Formula; Symmetry; Case; Theory; Average volume per atom [Å³ per atom]; experimental value
Zn6S5Se; P3m1; -1% (0001) biaxial strain; SevenNet-l3i5 (machine-learned potential); 20.5; -
ordered AlAs0.75Sb0.25; P3m1; -; GFN1-xTB (tight binding); 22.5; -
HfZr3O8; I-42m; +1.5% uniaxial strain along [110]; GGA-PBEsol; 11.1; -
Sn2ZrBa3O9; Cmmm; -; LDA+U; 14.0; -
ordered TlCl0.5I0.5; Amm2; -; rev-vdW-DF2; 35.5; -
MnHgSeTe; P3m1; -; GGA-PBEsol; 29.1; -
Fe2NiPtB4; Pm; -; GGA-PBEsol; 8.4; -
ordered Hf0.5Ti0.5Si; P21/m; -; GGA-PBE; 16.1; -
Ta3ZrSi2; Pmc21; +1.5% (001) biaxial strain; PET-MAD-S 1.6 (machine-learned potential); 17.1; -
AuScSi; P-6m2; -1% (0001) biaxial strain; GGA-PBEsol; 17.1; unstrained AuScSi (P-6m2): volume 17.42 Å³/atom (diffraction)
Li6SbBi; R-3m; +1% biaxial strain in the (0001) plane; GGA-PBEsol; 18.1; -
Al5Co2Ru3; P2/m; under uniaxial strain of +0.5% in the [100] direction; GGA-PBE; 12.9; -